{"formula": "SeV", "sg": "P63/mmc, No. 194", "case": "+2% strain applied along the [0001] axis", "xc": "r2SCAN-L", "remark": "not the ground state", "volume [Å^3/atom]": 19.1, "expt.": "unstrained SeV (P63/mmc): volume = 16.59 Å³/atom (diffraction)"}
{"formula": "NbRuMo2", "sg": "P4/mmm", "xc": "DFT-r2SCAN", "volume [Å^3/atom]": 15.7}